Simulation summary

When AuPbBi (space group F-43m) is calculated with AM05, the V/N is 27.8 Å^3/atom. When Ga4Ge2TeSe (space group I-4) is calculated with MS-PBEl, the V/N is 25.7 Å^3/atom. We ran EAM (force field) on Ag5Al (space group P4/mmm) (under uniaxial strain of -1.5% in the [100] direction) and found that its V/N is 16.9 Å^3/atom. We ran HSE06 on AuGaTe2 (space group I-42d) and found that its V/N is 30.0 Å^3/atom. When Ga2Al2P3Sb (space group Cm) is calculated with r2SCAN, the V/N is 22.4 Å^3/atom. We ran r2SCAN+rVV10 on GeSiC2 (space group R3m) (at 20 GPa) and found that its V/N is 10.7 Å^3/atom. When VS2 (space group R-3m) is calculated with LDA, the V/N is 16.1 Å^3/atom. When CsGaPH (space group P3m1) is calculated with PBEsol, the V/N is 22.3 Å^3/atom. When Hf3ZrRh2 (space group P4mm) is calculated with optB88-vdW, the V/N is 18.8 Å^3/atom. When Si4C3Ge (space group P-43m) is calculated with BEEF-vdW, the V/N is 12.9 Å^3/atom. We ran r2SCAN on LiO (space group P-62m) and found that its V/N is 8.0 Å^3/atom. When LiO (P63/mmc) is measured, the volume is 8.37 Å³/atom (diffraction). We ran MACE-MPA-0 (machine-learned potential) on LiLuAg2P2 (space group P-3m1) and found that its V/N is 17.3 Å^3/atom. We ran PBEsol on GaAl2N3 (space group Imm2) (under uniaxial strain of +1.5% in the [001] direction) and found that its V/N is 10.8 Å^3/atom. When HgBe3S3Se (space group R3m) (under uniaxial strain of -1% in the [11-20] direction) is calculated with PBEsol, the V/N is 17.2 Å^3/atom. When InGa3PSb3 (space group P3m1) (under uniaxial strain of -1% in the [0001] direction) is calculated with rVV10+SOC, the V/N is 29.5 Å^3/atom. When LuSbS (space group I4/mmm) is calculated with PBEsol, the V/N is 22.2 Å^3/atom. We ran PBEsol on MgAu2ZnIn (space group P3m1) and found that its V/N is 19.2 Å^3/atom. When Nb6C2N (space group P312) is calculated with r2SCAN, the V/N is 13.8 Å^3/atom. When HgCd2Se3 (space group Cc) is calculated with PBEsol, the V/N is 28.4 Å^3/atom. We ran r2SCAN on Hf2NbC2 (space group R-3m) and found that its V/N is 14.2 Å^3/atom. We ran r2SCAN on antifluorite Be2Si and found that its V/N is 12.3 Å^3/atom. When wurtzite MgTe (space group P63mc) is calculated with PET-OMAD-S+D3(BJ) (machine-learned potential), the V/N is 32.0 Å^3/atom. Experimentally, it has a volume of 33.00 Å³/atom (diffraction). When Ga2SbSe4 (space group I4/m) is calculated with HSE06, the V/N is 27.0 Å^3/atom. When BaAlSiN3 (space group P2_1) is calculated with HSEsol, the V/N is 12.4 Å^3/atom.